## C6H4Br2O2Se (space group Pc), at 1.5 GPa
HSE06+D3(BJ) results
calculated minimum direct band gap: 4.032 eV

## copper indium selenide (space group R-3m)
PBEsol results
lattice parameter along the a axis: 3.829 Å
lattice constant c: 18.55 Å
volumetric mass density: 7.112 g/cc
mean nearest-neighbour (NN) spacing: 2.650 Å
experiment: CuInSe2 (chalcopyrite, I-42d): density 5.77 g/cm³

## Pb4GaTaO8 (space group Cmmm), at 2 gigapascals
HSE06 results
mean atomic volume: 14 Å³ per atom

## Co5Cu3 (space group R-3m), +2.25% biaxial strain in the (0001) plane
PBEsol+DMFT results
calculated Eg: 0.0 eV

## MgZnAl4Se8 (space group R3m)
r2SCAN50 results
calculated minimum direct band gap: 4.260 eV

## BeZn3Se4 (space group P-43m), uniaxially strained by -1.5% along [001]
r2SCAN results
mean atomic volume: 21 Å³ per atom

## La2OS2 (space group P4/nmm)
HISS results
calculated minimum direct band gap: 1.049 eV
orientationally averaged effective hole mass (harmonic average): 1.147 m_e

## FeCo6Pd (space group Pmm2)
EAM (force field) results
mean atomic volume: 12 Å³ per atom

## MgCdZn2O4 (space group R3m), uniaxially strained by -2% along [0001]
r2SCAN results
mean atomic volume: 13 Å³ per atom

## Zr2MnIr2NiAl2 (space group Fmm2)
MACE-MPA-0 (machine-learned potential) results
remark: without LO-TO splitting
highest phonon wavenumber at q = 0 (without LO–TO splitting): 310 1/cm

## Mg4PtCu3 (space group P4/mmm)
HSE06 results
mean atomic volume: 16 Å³ per atom

## MnAu5 (space group Cmmm)
PBEsol results
mean atomic volume: 17 Å³ per atom

## stannite AZTS, at 6 gigapascals
r2SCAN results
mean atomic volume: 21 Å³ per atom

## HfPd2In (space group P4/mmm)
r2SCAN results
lowest ω_opt(Γ) (< 0 if imaginary): 84.51 1/cm

## Ga2Te2S3 (space group C2/m)
optB86b-vdW results
orientationally averaged effective hole mass (harmonic average): 0.215 m_e

## Pd9AuSn2 (space group P4/mmm)
r2SCAN results
remark: without LO-TO splitting
highest phonon wavenumber at q = 0 (without LO–TO splitting): 201 1/cm

## MgAg3 (space group Pmmn)
PET-MAD-S 1.6 (machine-learned potential) results
mean atomic volume: 18 Å³ per atom
experiment: MgAg3 (Pm-3m): volume 17.34 Å³/atom (diffraction)

## Cd2Hg2SeTe3 (space group P3m1)
MACE-MPA-0 (machine-learned potential) results
mean atomic volume: 35 Å³ per atom

## Mg5PdIn2 (space group I4/mmm), +1% biaxial strain parallel to (001), zero out-of-plane strain
CHGNet 0.3.0 (machine-learned potential) results
ΔE vs. the undeformed cell: 1.243 meV/atom
half-trace of the in-plane stress tensor (compression negative): 0.974 GPa

## Co3NiCu2 (space group Amm2)
EAM (force field) results
mean atomic volume: 11 Å³ per atom

## CaHfN2 (space group R-3m), P2/m order
LDA results
remark: doubtful: it includes the strain energy of another functional's geometry
ΔE relative to the R-3m configuration: 0.026 meV/atom

## YAg2In2 (space group I4/mmm)
HSE06 results
lowest ω_opt(Γ) (< 0 if imaginary): 65.32 1/cm

## MgPtAu6 (space group I4/mmm)
HSE06 results
calculated Eg: 0.0 eV

## Cd6SnO8 (space group Fm-3m), at 2 gigapascals
MACE-MPA-0 (machine-learned potential) results
mean atomic volume: 14 Å³ per atom